Simulation summary

crystal & space group & case & lab value & theory & volume per atom [Å³/atom] \\
\hline
Ir$_2$Cu$_3$Al$_3$ & P3m1, no. 156 & - & - & LDA & 14 \\
pentatungsten trisilicide & I4/mcm, no. 140 & - & - & PET-OMat-S (machine-learned potential) & 15 \\
BaCaHgP2 & P1 & P1 order with 50% unlike pairs & - & r²SCAN & 27 \\
Pb$_2$Y$_2$ZnW$_2$O$_{12}$ & R-3, no. 148 & +1% (0001) biaxial strain & - & PBEsol & 13 \\
indium monobismuthide & P4/mmm, no. 123 & at 4 GPa & InBi (P4/nmm) at ambient pressure: volume 29.88 Å³/atom (diffraction) & PBEsol & 27 \\
CH3N3O2S & P-1 & at 1 GPa & CH3N3O2S (P-1) at ambient pressure: volume 11.45 Å³/atom (120 K, diffraction) & HSE06+D3(BJ) & 11 \\
CaMg$_2$CdTe$_3$Se & C2/m, no. 12 & - & - & PET-OMat-S (machine-learned potential) & 28 \\
Ta$_3$Co$_7$RuAl & P3m1, no. 156 & - & - & r²SCAN & 13 \\
Al$_6$N$_2$P$_3$As & P3m1, no. 156 & - & - & LDA & 17 \\
TlGaSSe & P3m1, no. 156 & +2.25% uniaxial strain parallel to [1-100] & - & PET-OMat-S+D3(BJ) (machine-learned potential) & 26 \\
CuZrP2 & P4/nmm & at 3 GPa & - & r²SCAN & 15 \\
Na$_2$HgSnS$_2$Te$_2$ & Fmm2, no. 42 & +1% uniaxial strain parallel to [001] & - & PBEsol & 32 \\
Pt$_2$ZnGa$_2$ & P-3m1, no. 164 & - & - & r²SCAN & 16 \\
cubic monocalcium silicate perovskite & Pm-3m, no. 221 & at 3 GPa & CaSiO3 (P-1) at ambient pressure: volume 13.23 Å³/atom (diffraction) & CHGNet 0.3.0+D3(BJ) (machine-learned potential) & 9 \\
V4WC4P & R-3m & - & - & optB86b-vdW & 10 \\
AgAlSiTe$_4$ & I-4, no. 82 & +0.8% uniaxial strain parallel to [001] & - & SCAN+rVV10 & 30 \\